DFT results

formula, symmetry, system, functional, remark, result, lab value
AuSe2, Pnnm, -, PBEsol, doubtful: it relaxed to a cell whose proportions differ from the given one's by over 8%, DOS within ~0.2 eV of EF 0.470 states/eV per atom, -
VHfNbO6, Cm, -, PET-OMat-S (machine-learned potential), -, atomic volume 12.9 Å^3/atom, -
LaFe4Sn2, P4_2/mnm, -, PBE, -, formation enthalpy -0.04 eV/atom, -
cubic perovskite BaTiO3, -, "(110) biaxial strain, ε = -3%", PBE, -, atomic volume 12.5 Å^3/atom, "unstrained BaTiO3 (Pm-3m): volume 13.14 Å³/atom (298 K, diffraction)"
6H-ZnSe, -, initial space group P63mc, Stillinger-Weber (force field), -, shear modulus (VRH average) 27.04 GPa; Hill-averaged Young's modulus 70.91 GPa; C11 100.3 GPa; C12 45.44 GPa; C13 42.39 GPa; C33 103.2 GPa, "ZnSe (F-43m): shear modulus 29.1 GPa, Young's modulus 66 GPa (single crystal)"
4H-SiC, -, "+4.5% biaxial strain parallel to (0001), zero out-of-plane strain", LDA, -, E_strained − E_unstrained 73.05 meV per atom; average in-plane stress (tensile positive) 23.40 GPa, -
Au2ClI, P3m1, -, PBE0, -, computed energy gap 0.37 eV, -
SnSiGe2, P-4m2, -, PBE, -, shear modulus (VRH average) 39.01 GPa; Hill-averaged Young's modulus 94.91 GPa; C11 111.5 GPa; C12 20.95 GPa; C13 35.37 GPa; C33 95.76 GPa, -
MgSc6HfO12, C2, -, SevenNet-l3i5 (machine-learned potential), without LO-TO splitting, top zone-centre optical mode 768 1/cm, -
Na4BaS2Br2, P4/mmm, -, PBE, -, atomic volume 32.5 Å^3/atom, -
Ge2PBr, -, "sheet, +1.2% uniaxial strain along a shortest lattice vector", LDA, -, computed Eg^dir 1.125 eV, -
HfZr3Se8, P-4m2, -, LDA, -, D_calc 6.626 g/cc; average nearest-neighbour interatomic distance 2.648 angstrom; lattice parameter a 4.548 angstrom; lattice parameter c 13.13 angstrom; average first-shell bond length around the Se site 3.061 angstrom, -
ScNbFe4, P-6m2, at 5 gigapascals, PBE, -, lattice parameter a 4.823 angstrom; lattice parameter c 7.850 angstrom; D_calc 7.587 g/cc; average nearest-neighbour interatomic distance 2.531 angstrom; shortest Fe nearest-neighbour distance 2.379 angstrom; largest Fe–ligand distance in the first coordination shell 2.443 angstrom, -
Na2CaSiO4, I-42m, -, r²SCAN, -, D_calc 2.964 g/cc; average nearest-neighbour interatomic distance 1.888 angstrom; lattice parameter a 5.742 angstrom; lattice parameter c 6.055 angstrom; mean bond length between the Na site and its 4 nearest neighbours 2.215 angstrom, "Na2CaSiO4 (isometric, P213): density 2.79 g/cm³"
Ga8Te3Se3S2, Pm, -, PET-OMAD-S+D3(BJ) (machine-learned potential), -, atomic volume 24.1 Å^3/atom, -
Ag2CuSn, Pmm2, -, PET-OMAD-S (machine-learned potential), -, atomic volume 16.8 Å^3/atom, -
Co3Ni4Cu, P2/m, -, PBE, -, DOS within ~0.2 eV of EF 1.258 states/eV per atom; DOS spin polarization near EF -74.27 %; largest single-site spin moment (m_max) 1.806 μB, -
Li2TiWF12, R-3m, "(0001) biaxial strain, ε = -1.5%", LDA, doubtful, electron band mass 6.36 m₀, -
Sb4S4BrI3, Pm, -, r2SCAN+D3(BJ), -, computed energy gap 1.74 eV, -
CaF2, Fm-3m, shear strain of +2.25% between the [001] and [110] directions, GW (G0W0@PBE), -, computed energy gap 10.62 eV, unstrained CaF2 (Fm-3m): band gap 12.6 eV
TiSe2, P-3m1, same cell size and shape as HfSe2, LDA, -, B0 19 GPa, -
TiPdNi2Si4, Pm, -, LDA, -, DOS within ~0.2 eV of EF 0.564 states/eV per atom, -
CuS, -, sheet, PBE, -, work function Φ 5.77 eV, -
WMoS4, -, "sheet, isotropic in-plane strain of -1.5%", PBE, -, average nearest-neighbour interatomic distance 2.405 angstrom; vertical distance between the top and bottom atoms 3.168 angstrom; shortest Mo nearest-neighbour distance 2.405 angstrom; largest Mo–ligand distance in the first coordination shell 2.410 angstrom, -
Ru3RhCo2Al6, Cmmm, +1.6% biaxial strain in the (001) plane, PET-OMat-S (machine-learned potential), -, atomic volume 13.2 Å^3/atom, -
cubic SrSi2, -, -, PBE, -, atomic volume 23.4 Å^3/atom, volume 23.26 Å³/atom (diffraction)
Ni2SeS, P-6m2, +1.8% shear strain between [1-100] and [0001], PBE, -, average nearest-neighbour interatomic distance 2.406 angstrom; shortest S nearest-neighbour distance 2.381 angstrom; largest S–ligand distance in the first coordination shell 2.453 angstrom, -
face-centered cubic Co, -, -, PBE, -, B0 216 GPa, bulk modulus 182 GPa (300 K)
CaSO4, F-43m, uniaxial strain ε = +2% along [111], r²SCAN, -, atomic volume 25.5 Å^3/atom, unstrained CaSO4 (Cmcm): volume 12.73 Å³/atom (diffraction)
ZnTe, P6_3/mmc, -, PET-MAD-S 1.6 (machine-learned potential), -, atomic volume 29.5 Å^3/atom, ZnTe (F-43m): volume 28.08 Å³/atom (diffraction)
LaLuO3, P3m1, -, PBEsol, -, "lowest zone-center optical phonon frequency (negative if imaginary) 99.61 1/cm; orientationally averaged electronic relative permittivity εr,∞ 4.779; directionally averaged long-wavelength refractive index 2.186; Δn (ne − no) -0.034", -
SrCaAsBr, Pmm2, same cell size and shape as SrCaAsI, PBE0, -, computed energy gap 1.92 eV, -